formula & space group & system & functional & V/N [Å3/atom] & experimental value \\
\hline
B1 hafnium nitride & - & - & GGA-PBE & 11.7 & volume = 11.53 Å³/atom (diffraction) \\
SrCaScGeO6 & F-43m & - & GGA-PBEsol & 11.9 & - \\
monoclinic Tl2SrPbI6 & C2/m, #12 & -4.5% (001) biaxial strain & r²SCAN & 40.9 & - \\
monoclinic SnGe4Se5 & Cm, #8 & -2% (001) biaxial strain & MACE-MPA-0 (machine-learned potential) & 24.5 & - \\
orthorhombic HfZr3O8 & Amm2, #38 & -1% (010) biaxial strain & GGA-PBEsol & 10.9 & - \\
monoclinic Fe2Co2PdNi & Cm, #8 & - & EAM (force field) & 12.0 & - \\
monoclinic CuCo2AlO4 & C2/m, #12 & - & GGA-PBE & 10.4 & - \\
tetragonal Ni6GeSi & P4/mmm, #123 & -1% (001) biaxial strain & GGA-PBEsol & 10.6 & - \\
YGaN2 & P-4m2 & - & GGA-PBE & 15.0 & - \\
trigonal GaAlN2 & P3m1, #156 & -0.5% strain applied along the [1-100] axis & MACE-MPA-0 (machine-learned potential) & 11.2 & - \\
δ-WN & P-6m2 & +0.5% uniaxial strain along [1-100] & GGA-PBEsol & 10.1 & unstrained WN (P-6m2): volume = 10.23 Å³/atom (diffraction) \\
orthorhombic Sn2Si3Ge5 & Imm2, #44 & +1% (001) biaxial strain & GFN1-xTB (tight binding) & 25.1 & - \\
monoclinic Al5PAs2Sb2 & Cm, #8 & -1.2% strain applied along the [001] axis & GGA-PBE & 25.2 & - \\
tetragonal Ga7As6Sb & I-4m2, #119 & - & GGA-PBEsol & 23.5 & - \\
hexagonal LaGa2 & P6/mmm, #191 & - & MS2 & 23.4 & volume = 23.71 Å³/atom (diffraction) \\
hexagonal Ta3SnS6 & P6_3/mcm, #193 & -2% (11-20) biaxial strain & SevenNet-0 (machine-learned potential) & 21.1 & - \\